compound  symmetry  method  atomic volume [Å3/atom]  observed
defect chalcopyrite HgIn$_2$Se$_4$  -  r2SCAN+rVV10  28.6  volume 28.00 Å³/atom (diffraction)
Ce$_3$N$_4$  I$\bar{4}$3d  HSE06 hybrid DFT  14.2  -
Ca$_3$O$_6$PdSn  C2/c  r2SCAN+rVV10  13.2  -
Al$_2$Fe$_3$NO$_2$  I$\bar{4}$m2  r2SCAN meta-GGA  11.3  -
CsGdIr$_4$Si$_4$  P4/mmm  r2SCAN meta-GGA  20.5  -
InF3  R-3c  r2SCAN meta-GGA  14.8  volume 15.19 Å³/atom (diffraction)
WSi2P4  R3m  r2SCAN meta-GGA  19.1  -
HfPV  Pnma  r2SCAN meta-GGA  14.8  -
C$_8$Ti$_{12}$Tl$_5$  P$\bar{6}$m2  r2SCAN meta-GGA  14.1  -
TbLuBr3  C2/m  r2SCAN+rVV10  28.5  -
Hf3Sn2B3  P-6m2  r2SCAN meta-GGA  15.3  -
N$_3$Ti$_4$Zn$_2$  P$\bar{3}$m1  r2SCAN meta-GGA  11.6  -
Al$_3$IrOs  I4mm  r2SCAN meta-GGA  13.7  -
AlGdMgO$_4$  Pnma  r2SCAN meta-GGA  10.4  -
HfNiSb  P6$_3$mc  r2SCAN meta-GGA  18.5  -
FOTi  P4/mmm  r2SCAN+rVV10  10.6  -
La$_2$O$_{12}$TaWY$_3$  C2  r2SCAN meta-GGA  14.1  -
Nb7C6  R-3m  r2SCAN meta-GGA  11.9  -
Li$_4$B$_4$C$_4$H  Cm  r2SCAN meta-GGA  7.3  -
Be$_7$Li$_8$O$_{12}$Zn  P1  r2SCAN meta-GGA  7.9  -
HgMnO$_6$Te  P312  r2SCAN+U  12.3  -
BaInLiS$_3$  Imm2  r2SCAN+rVV10  23.4  -
CaAl2S4  Pnma  r2SCAN meta-GGA  21.6  -
Al$_3$CoNbSc  P6$_3$mc  r2SCAN meta-GGA  15.8  -